DFT results

1. Cs$_{2}$F$_{6}$MgMn (No. 225): r²SCAN+U cell volume per atom 15.4 Å^3/atom
2. CsKNaSb (No. 216): HSEsol cell volume per atom 35.0 Å^3/atom
3. BCoMn (No. 127), treated as non-magnetic: r2SCAN cell volume per atom 8.4 Å^3/atom
4. Sr2RhAs (Cmcm): r2SCAN cell volume per atom 24.5 Å^3/atom
5. CuRbS (No. 84): r2SCAN cell volume per atom 25.4 Å^3/atom
6. BF$_{4}$Na (No. 215): r2SCAN cell volume per atom 12.2 Å^3/atom [measured: BF4Na (Cmcm): volume = 12.11 Å³/atom (diffraction)]
7. Nb$_{2}$S$_{8}$TiZr (No. 12): r2SCAN cell volume per atom 21.1 Å^3/atom
8. Li2MnTeSe (P42mc): r2SCAN cell volume per atom 23.4 Å^3/atom
9. AgF$_{6}$FePd (No. 51): r²SCAN+U cell volume per atom 14.7 Å^3/atom
10. BrHg$_{2}$I$_{3}$ (No. 160): r2SCAN cell volume per atom 54.8 Å^3/atom
11. AsCo$_{4}$Fe$_{3}$ (No. 229): PBE cell volume per atom 11.8 Å^3/atom
12. Cl$_{6}$MnMo (No. 148): r²SCAN+U cell volume per atom 23.3 Å^3/atom